compound, symmetry, system, method, remark, result, observed
CrLu3Mg2S8, "R-3m, #166", -, r2SCAN meta-GGA, -, crystallographic density D_x 4.69 g/cc; decomposition energy ΔE_d (compound minus competing phases) 38 meV/atom; atomization energy per atom 5.00 eV/atom, -
AuMg2Pd3, "Cmmm, #65", -, r2SCAN meta-GGA, -, "RMS Fermi velocity v_F,rms 9.48 10⁵ m/s; ħω_p,a 5.68 eV; intraband plasma frequency for b-axis polarisation 5.27 eV; c-axis plasma frequency 6.87 eV", -
Mg2N3Ta, "Cmc21, #36", -, r2SCAN meta-GGA, -, optical permittivity ε_opt 4.89; lowest optical phonon frequency at Γ 136 cm-1; highest zone-centre phonon wavenumber with the longitudinal-optical (LO) correction 873 cm-1; mean wavenumber of the polar vibrational modes 446 cm-1; ε_ionic 4.37, -
InPF6, R-3, -, r2SCAN+rVV10, -, net magnetic moment μ 0.00 μB/atom, -
CuTe4Y5, "I4/m, #87", -, Boltzmann equation in r2SCAN+rVV10, "without scattering by electrons; metallic, and in good metals electrons carry most of the heat; the lattice part leaves out scattering by electrons, so may be too high", "ratio of κ_L in the most conductive direction to that in the least conductive at 300 K (Boltzmann transport, r²SCAN) 1.73; worst-direction phonon thermal conductivity k_ph at 300 K (Boltzmann transport, r2SCAN) 6.40 W/(m K); κ_l,avg (300 K, phonon BTE, r2SCAN) 7.96 W/(m K)", -
CHf3S3, "P21/m, #11", -, "Meep, on r2SCAN", -, ER of the wire-grid polarizer (WGP) at 365 nm 18.3 dB; 365 nm transmittance as a wire-grid polarizer 67 %, -
Al2BeN4Si, "Pc, #7", -, "at 0 K, r2SCAN+rVV10", -, maximum r_ij^S 1.77 pm/V; highest clamped EO figure of merit n³r 16.0 pm/V; clamped (n³r/ε)_max with ε along the field 1.73 pm/V, -
Ca5Nb4O15, "P-3c1, #165", -, HSE06 hybrid DFT, -, computed E_g 4.68 eV, -
Zr2ON2, Ibca, -, r2SCAN+rVV10, -, net magnetic moment μ 0.00 μB/atom, -
Mg2S4SeZn3, "Cm, #8", (010) surface, r2SCAN+rVV10, -, VBM depth below vacuum 6.34 eV, -
HgPb2Sb2, "R-3m, #166", (01-18) surface, r2SCAN+rVV10, -, work function Φ 4.03 eV, -
LiSi2P3, Cmc21, -, r2SCAN+rVV10, -, crystallographic density D_x 2.28 g/cc; decomposition energy ΔE_d (compound minus competing phases) -5 meV/atom; atomization energy per atom 4.02 eV/atom, -
NbO5V, "Pnma, #62", -, r2SCAN meta-GGA, -, formation energy from the elements -2.72 eV/atom, -
ordered Sc0.5In0.5N, "P-4m2, #115", -, "PBEsol, with the gap widened to HSE06's", -, ε_∞ (scissor-corrected to the HSE06 gap) 6.0; static relative permittivity ε_r with the bandgap opened to match HSE06 11.6, -
InNi3Sn2, "P6/mmm, #191", "(20-21) surface, spin-unpolarized", r2SCAN meta-GGA, -, E_surf 1.23 J/m^2, -
Cl3F2Sb, "I-4, #82", -, HSE06 hybrid DFT, -, "N_v*K* (electrons, HSE06) 1; minimum eigenvalue of the electron effective mass tensor at the HSE06 level 0.53 m_0; largest principal electron effective mass (HSE06) 1.00 m_0; smallest HSE06-calculated vertical energy difference between the electron band and the next band near the CB edge 0.99 eV; assured Fermi surface complexity factor for electrons from HSE06 1; assured DOS mass m_d* for electrons from HSE06 0.76 m_0", -
CuGa3Hf2, "P3m1, #156", -, r2SCAN meta-GGA, -, modulus of rigidity 79 GPa; E 197 GPa, -
GeNb6Pt, "Pm-3, #200", -, r2SCAN+rVV10, -, modulus of rigidity 87 GPa; E 227 GPa, -
Ag6O8SSi, "I41/amd, #141", -, r2SCAN meta-GGA, -, modulus of rigidity 23 GPa; E 64 GPa, -
ordered SrSe0.75S0.25, "R-3m, #166", -, Boltzmann equation in r2SCAN+rVV10, -, "Wigner coherence term as a fraction of the total lattice thermal conductivity at 300 K (r2SCAN, Boltzmann transport) 1.91 %; ratio of κ_L in the most conductive direction to that in the least conductive at 300 K (Boltzmann transport, r²SCAN) 1.09; worst-direction phonon thermal conductivity k_ph at 300 K (Boltzmann transport, r2SCAN) 8.32 W/(m K); ⟨Γ/ω⟩ (phonon BTE, r2SCAN, 300 K) 0.82 %; κ_l,avg (300 K, phonon BTE, r2SCAN) 8.82 W/(m K)", -
O3TiV, "R3c, #161", -, r2SCAN meta-GGA, -, bulk modulus B 213 GPa, -
In4SnTe7, Pc, -, G0W0 with spin-orbit coupling, -, computed E_g 1.86 eV, -
maleevite (B2BaO8Si2), -, -, r2SCAN meta-GGA, -, cell volume per atom 11.7 Å³ per atom, volume = 11.57 Å³/atom (diffraction)
Sc2Se4Zn spinel, -, -, r2SCAN meta-GGA, -, "κ_L along a at 300 K (BTE, r2SCAN) 6.62 W/(m K); lattice thermal conductivity along the b axis at 300 K (BTE, r2SCAN) 6.62 W/(m K); phonon thermal conductivity along the c axis at 300 K from r2SCAN Boltzmann transport calculations 6.62 W/(m K); phonon MFP at 50% of cumulative κ_L at 300 K from the Boltzmann transport equation with r2SCAN 98.4 nm; average lattice thermal conductivity κ_L at 300 K without isotope scattering (Boltzmann transport equation, r2SCAN) 6.74 W/(m K); four-phonon scattering fraction for heat-carrying modes at 300 K from the Boltzmann transport equation with r2SCAN 7.1 %", -